PdCoSi$_2$ [P4/mmm, No. 123] by DFT-PBE -> lowest optical phonon at the zone centre (negative if imaginary) 51.10 cm⁻¹
ZrSn$_2$S$_6$ [C2/m, No. 12], biaxially strained by -0.75% in the (001) plane by rev-vdW-DF2 -> volume 23 Å³/atom
α-MoB2 [P6/mmm] by DFT-r2SCAN (remark: doubtful: differences from other cells or methods may come from unequal k-meshes, smearings or other settings) -> lowest optical phonon at the zone centre (negative if imaginary) 283.6 cm⁻¹
gallium phosphide [P-6m2, No. 187] by GFN1-xTB (tight binding) -> volume 19 Å³/atom; vs expt.: GaP (F-43m): volume 20.24 Å³/atom (diffraction)